NiFeSi2 (No. 31) by MACE-MPA-0 (machine-learned potential) -> bulk elastic modulus 172 GPa
ordered Ga0.5Al0.5N (No. 156), neutral aluminum interstitial (Al(i)), 36-atom cell by DFT-PBEsol -> maximum host-atom displacement 1.151 Å
TiW3Al2C2 (P3m1) by DFT-PBEsol -> lowest ω_opt(Γ) (< 0 if imaginary) 65.16 cm⁻¹
ReNbGe4 (No. 12) by MACE-MPA-0 (machine-learned potential) -> average volume per atom 16 Å³ per atom
ordered Mg0.75Zn0.25O (No. 65), neutral magnesium vacancy (VMg) (site 1 of 2), 32-atom cell by DFT-PBE -> total spin magnetic moment of the cell 2 μB, highest spin magnetic moment among all atomic sites 0.153 μB
MgZn2-type Al2Hf by DFT-PBEsol (remark: doubtful: it includes the strain energy of another functional's geometry) -> E_f -0.4 eV/atom
VTiP2S6 (No. 5), 2D sheet, 2 layers by PBE+D3(BJ) (remark: doubtful) -> average nearest-neighbor distance ⟨d_NN⟩ 2.138 Å, thickness between the outermost atoms 9.387 Å, avg. interlayer spacing 6.226 Å
HfN (P63mc) by rev-vdW-DF2 -> near-Fermi-level density of states (DOS, window half-width ≈ 0.2 eV) 0.694 states/eV per atom, Fermi velocity averaged over the Fermi surface 4.154 10⁵ m/s
C54 titanium disilicide(001), 8.6 Å film by DFT (LDA) -> surface energy per unit area 2.3 J/m^2
bcc molybdenum(110), 8.8 Å film by DFT-PBE (remark: doubtful: it includes the strain energy of another functional's geometry) -> surface energy per unit area 2.9 J/m^2; vs measured: Mo (Im-3m): mean surface energy = 1.96 J/m² (solid at melting point)
ZrTiS2Se2 (P-3m1), neutral Se vacancy, 24-atom cell, from the pure elements by DFT (LDA) (remark: doubtful: it includes the strain energy of another functional's geometry) -> defect formation energy 2.6 eV
SnGeS2Se2 (No. 8), 2D sheet, 2 layers by DFT (LDA) (remark: doubtful: the gap is so narrow that the bands may be crossed or inverted) -> calculated minimum direct energy gap 0.225 eV
LiAgCl2(10-10) (No. 166), 5.4 Å film by DFT-r2SCAN -> electron affinity 3.4 eV
AlCu (C2/m) by DFT-PBE -> average volume per atom 14 Å³ per atom
MoNbS4 (No. 187), neutral interstitial oxygen (O(i)), under +3% of biaxial strain in the (0001) plane, 24-atom cell, from the pure elements by rVV10 -> defect formation energy -0.4 eV
ThCr2Si2-type Rh2BaAs2(101) (No. 139), 11.5 Å film by DFT-r2SCAN -> surface energy per unit area 0.8 J/m^2
arsenopyrite iron sulfarsenide by DFT-PBEsol -> average volume per atom 14 Å³ per atom; vs measured: volume = 14.62 Å³/atom (diffraction)
SnPtS4 (P2/m) by MACE-MPA-0+D3(BJ) (machine-learned potential) -> E_f -0.5 eV/atom
AlIn2N3 (No. 36) by PET-MAD-S 1.6 (machine-learned potential) -> E_f -0.6 eV/atom
orthorhombic cupric sulfide(001), 5.5 Å film by DFT-PBE -> near-Fermi-level density of states (DOS, window half-width ≈ 0.2 eV) 0.771 states/eV per atom
Li2Ca (No. 141) by DFT-PBEsol -> a-axis length 6.136 Å, c lattice constant 8.676 Å
Sn3SeTe2 (C2/m), (010) surface, 19.7 Å film by DFT-PBEsol -> surface energy per unit area 0.4 J/m^2
ordered Ge1.5Si1.5N4 (No. 174), neutral nitrogen-on-silicon antisite defect (NSi), 28-atom cell by DFT-PBE -> avg. 1NN radial relaxation around the defect (+ outward, − inward) -0.012 Å, maximum host-atom displacement 0.334 Å
RuSc3C4(100) (No. 71), 8.2 Å film by DFT-PBEsol -> surface energy per unit area 2.3 J/m^2
ordered Mg0.5Zn0.5O (No. 8), substitutional cadmium on the magnesium site (CdMg) (site 2 of 3), 1 in 6 by DFT (LDA) -> energy of substitution 3.4 eV
ordered Ge0.5Si0.5O2(110) (No. 20), 15.2 Å film by vdW-DF-cx (remark: doubtful: it includes the strain energy of another functional's geometry) -> surface energy per unit area 1.0 J/m^2
zinc-blende CdSe (F-43m), (110) surface, 6.6 Å film by HSEsol -> electron affinity 4.0 eV; vs measured: CdSe (P63mc): electron affinity = 4.95 eV (approximate value)
wurtzite AlAs (P63mc), (10-10) surface, 13.9 Å film by GLLB-SC -> calculated minimum direct energy gap 2.848 eV; vs measured: bulk AlAs (zincblende, F-43m): smallest direct gap = 3.14 eV (300 K, transmission)
NiFe2Ru (No. 123) by DFT-PBE -> E_f 0.1 eV/atom
Sn3In (No. 139) by revPBE -> bulk elastic modulus 36 GPa
ordered Mg0.6Zn0.4O(100) (No. 12), 17.5 Å film by DFT-PBE -> ionisation energy 4.3 eV
α-stannous oxide (No. 129), substitutional indium on the tin site (InSn), 1 in 16 by PBE+D3(BJ) -> near-Fermi-level density of states (DOS, window half-width ≈ 0.4 eV) 0.095 states/eV per atom